## CoPt7Si2 in I4/mmm
MACE-MPA-0 (machine-learned potential) results
cell volume per atom: 15 Å3/atom

## Zr3GaC in Cmcm
MACE-MPA-0 (machine-learned potential) results
cell volume per atom: 17 Å3/atom

## TaWMo2C4 in P3m1, P = 3 GPa
PBEsol results
cell volume per atom: 10 Å3/atom

## Ir4Zn3Sn in I4/mmm
LDA results
cell volume per atom: 14 Å3/atom

## Ag12Sn2BiP in I4/mmm
MACE-MPA-0 (machine-learned potential) results
cell volume per atom: 19 Å3/atom

## inverse perovskite Ti3InN, ε_biax = -1.2% in the (111) plane
PET-OMat-S+D3(BJ) (machine-learned potential) results
cell volume per atom: 14 Å3/atom

## Cs2LiRhF6 in P-3m1, ε_[11-20] = -1%, uniaxial
r2SCAN results
cell volume per atom: 17 Å3/atom

## VRh in P4/mmm
SCAN results
cell volume per atom: 13 Å3/atom
experimental value: volume = 13.58 Å³/atom (diffraction)

## Sr2Ta2O7 in Cmc21, ε_[010] = +0.75%, uniaxial
r2SCAN results
cell volume per atom: 14 Å3/atom
experimental value: unstrained Sr2Ta2O7 (Cmc21): volume = 13.84 Å³/atom (diffraction)

## Ba2FeF6 in I4/mmm, spins alternating (001) planes
r2SCAN results
cell volume per atom: 15 Å3/atom

## LuNi4Ga2Al in R-3m, ε_biax = -1% in the (10-10) plane
r2SCAN results
cell volume per atom: 14 Å3/atom

## Na2BrI in R-3m
r2SCAN results
cell volume per atom: 30 Å3/atom